Compound	Space group	Method	Result	experiment
antifluorite Mg2Ge	-	hybrid DFT (HSE06)	calculated widest gap in the density of states around EF 0.521 eV; calculated gap between the highest occupied and lowest unoccupied levels 0.521 eV	band gap = 0.54 eV (antifluorite, 298 K, indirect)
Cu3PS4	P-43m	SOGGA11	average volume per atom 17.4 Å³/atom	Cu3PS4 (Pmn21): volume = 17.52 Å³/atom (diffraction)